{"compound": "CaPd4In2", "system": "(100) film, about 8 Å thick (on the ordered crystal's own axes), with Pb for the outermost In", "method": "HSE06", "calculated band gap [eV]": 0.00}
{"compound": "Sr3Ti2O6", "space_group": "I4/mmm", "method": "HISS", "calculated band gap [eV]": 0.00}
{"compound": "SrPb2B3P3O15", "space_group": "C2", "method": "optB86b-vdW", "calculated band gap [eV]": 4.68}
{"compound": "VSnO4", "space_group": "I41md", "method": "HSE03", "calculated band gap [eV]": 2.31}
{"compound": "perovskite YRuO3", "expt.": "band gap 0.07 eV (temperature dependence of resistivity)", "method": "r²SCAN", "calculated band gap [eV]": 0.00}
{"compound": "K3LaBr6(11-20) surface", "space_group": "R-3", "system": "12.4 Å film", "method": "HSE06", "calculated band gap [eV]": 4.77}
{"compound": "CsKNaP(10-10) surface", "space_group": "P-3m1", "system": "4.5 Å film", "method": "HSE12s", "calculated band gap [eV]": 0.19}
{"compound": "Ba3SiCl2(100) surface", "space_group": "Immm", "system": "4.7 Å film", "method": "PBEsol", "calculated band gap [eV]": 0.25}